K2CdSe2O6 (R-3m) (fixed Rb2CdSe2O6 cell) was studied in DFT (PBEsol), where its calculated VBM–CBM gap equals 3.60 eV. In experiments on unstrained K2CdSe2O6 (R-3m), the band gap is 4.77 eV (powder, UV-vis diffuse reflectance).
Within DFT (r2SCAN), CdZn7S8 (P3m1) is found to have an average volume per atom of 20.2 Å³ per atom.
Ti3GeO8 (Cm) (+3% isotropic strain within the (100) plane) was studied in TPSS, where its calculated minimum direct band gap equals 2.674 eV.
Within DFT (PBEsol), Cd4ZnSeS4 (Cm) (uniaxial [010] strain of +1.2%) is found to have a unit-cell parameter a of 13.51 Å, a cell length b of 4.115 Å, a cell parameter along the c axis of 9.998 Å, a theoretical density of 4.975 g cm⁻³, a mean NN distance of 2.456 Å and a minimum first-shell distance around Se of 2.604 Å.
Within DFT (r2SCAN), NbMoN2 (P-3m1) is found to have a density of states within about 0.4 eV of the Fermi energy of 0.411 states/eV per atom.
Ta3FeB8 (P6/mmm) was studied in DFT (PBE), where its unit-cell parameter a equals 3.099 Å and its cell parameter along the c axis equals 12.55 Å.
BaCuSeF (P4/nmm) was studied in DFT (LDA), where its electron effective mass m* equals 0.41 m₀.
SnGeSe2 (Pmc21) was studied in GW (G0W0 from PBE), where its calculated minimum direct band gap equals 1.187 eV.
Within PET-MAD-S 1.6 (machine-learned potential), HfZrC2 (P4/mmm) is found to have a lowest optical phonon frequency at Γ (imaginary shown as negative) of 165.0 cm⁻¹.
HfW3Mo2N6 (C2/m) was studied in DFT (PBE), where its density of states within about 0.4 eV of the Fermi energy equals 0.377 states/eV per atom.
Lu2Fe21B6 (Fm-3m) was studied in DFT (PBE), where its E_f equals -0.20 eV atom⁻¹.
Within PET-MAD-S 1.6 (machine-learned potential), anti-CdI2-type dititanium oxide (+1.5% biaxial strain in (0001), no Poisson relaxation) is found to have a total energy per atom referenced to zero strain of 6.770 meV/atom and a mean biaxial stress (tension positive) of 5.726 GPa.